Computed values

Cd2Hg2S3Se in Pmm2, #25, 2 + 2 superlattice by PET-OMat-S (machine-learned potential) → volume per atom 27.5 A^3/atom
fluorite-type cobalt disilicide in Fm-3m, #225 by DFT-PBEsol → volume per atom 12.5 A^3/atom; vs experiment: volume 12.87 Å³/atom (diffraction)
CdAg in P-6m2, #187, 1 + 1 superlattice by DFT (LDA) → volume per atom 17.4 A^3/atom; vs experiment: CdAg (Pm-3m): volume 18.46 Å³/atom (diffraction)
hcp elemental ruthenium by DFT-PBEsol → volume per atom 13.3 A^3/atom; vs experiment: volume 13.55 Å³/atom (diffraction)
SnPbSeTe in P2_1/m, #11, 2 + 2 superlattice by DFT-PBEsol → volume per atom 29.7 A^3/atom
LaYAl2O6 in R-3, #148, 2 + 2 superlattice by DFT-PBEsol → volume per atom 10.4 A^3/atom
CoNiSi2Ge2 in R-3m, #166, 2 + 2 superlattice by DFT (LDA) → volume per atom 13.3 A^3/atom
Al2AsSb in R3m, #160 by SevenNet-l3i5 (machine-learned potential) → volume per atom 27.1 A^3/atom
ScGaAlN3 in I4mm, #107 by PET-OMat-S (machine-learned potential) → volume per atom 10.0 A^3/atom
MnFeCo4Ni2 in P3m1, 1 + 1 superlattice by SevenNet-0 (machine-learned potential) → volume per atom 10.7 A^3/atom
ScInB2O6 in R32, #155, 2 + 2 superlattice by MACE-MPA-0 (machine-learned potential) → volume per atom 10.6 A^3/atom
PtNiSiGe in Pm, #6, 1 + 1 superlattice by PET-OMat-S (machine-learned potential) → volume per atom 14.6 A^3/atom